Simulation summary

## (010) Fe5Si surface (Cmmm), 17.7 Å thick layer
GGA-PBEsol results
work function: 5.2 eV

## Ca8Cu3Ni (Pm)
r²SCAN results
formation energy: -0.1 eV per atom

## HfMoFe4 (F-43m)
MS0 results
remark: doubtful
density of states within about 0.4 eV of the Fermi level: 0.914 states/eV per atom
spin polarisation near the Fermi level: -2.91 %
largest spin moment on one atom: 1.716 μB

## (110) Ni2GaSi surface (P4/mmm), 7.9 Å thick layer
GGA-PBEsol results
work function: 4.9 eV

## VCr2AlB4 (Pmmm), Zr at the vanadium position, 1-in-4 replacement
TM results
density of states within about 0.4 eV of the Fermi level: 0.389 states/eV per atom

## (110) FeRhPd surface (P4/nmm), 7.6 Å thick layer
LDA results
density of states within about 0.2 eV of the Fermi level: 1.444 states/eV per atom
spin polarisation near the Fermi level: -5.11 %
largest spin moment on one atom: 2.901 μB

## Zr3GaN2 (P63/mmc), Al at the Ga position, 1-in-6 replacement
r²SCAN results
density of states within about 0.4 eV of the Fermi level: 0.409 states/eV per atom

## Ti3Rh2In3 (P-62m), neutral antisite In on the Ti sublattice, 24 atoms per supercell
r²SCAN results
mean outward shift of the defect site's first shell of neighbours: 0.037 Å
largest shift of a host atom: 0.062 Å

## Hf2Ta3Mo3C8 (P1)
LDA results
density of states within about 0.4 eV of the Fermi level: 0.314 states/eV per atom

## Y2Rh3Ge (R-3m), Si at the Ge position, 1-in-4 replacement
GGA-PBEsol results
substitution energy: -0.5 eV

## Hf3Ti2Se8Te2, S at the Se position (site 1 of 8) in a sheet, 1-in-16 replacement
r²SCAN+D3(BJ) results
substitution energy: -0.4 eV

## (010) Li2O surface (Pnma), 9.3 Å thick layer
HSE12s results
calculated band gap: 3.9 eV
expt.: bulk Li2O (Fm-3m): band gap 8.0 eV

## CaPtAl2 (R3m)
GGA-PBEsol results
elastic Debye temperature: 328.3 K

## LaAuSi (P-6m2)
GGA-PBEsol results
lowest optical phonon at the zone centre (negative if imaginary): 67.53 cm⁻¹

## SrPtAgGa2 (Cmme), Au at the Ag position, 1-in-6 replacement
PET-OMat-S (machine-learned potential) results
substitution energy: -0.7 eV

## In3Ga2As2Sb3 (R3m), Te at the As position (next to 4 In), 1-in-8 replacement
r²SCAN results
lattice constant a: 4.433 Å
mean distance from the doped site to its 4 nearest neighbours: 2.915 Å
change in volume per atom: 2.036 %